α-NaMnO2 (C2/m): calculated and measured properties

Volume: calculated: HSE06 hybrid DFT 10.8 Å³/atom; the RPA on the volume (on r2SCAN's orbitals) 10.75 Å³/atom; PBE+U 11.38 Å³/atom; GGA-PBEsol 10.72 Å³/atom; PBE0 10.8 Å³/atom; r2SCAN+rVV10 10.58 Å³/atom; r2SCAN+U 10.79 Å³/atom; GGA-PBE 10.8 Å³/atom; r2SCANh 10.65 Å³/atom; r2SCAN+U+rVV10 10.64 Å³/atom; r2SCAN meta-GGA 10.73 Å³/atom; PET-OMat-S (machine-learned potential) 11.33 Å³/atom | experiment: 10.70 Å³/atom (diffraction)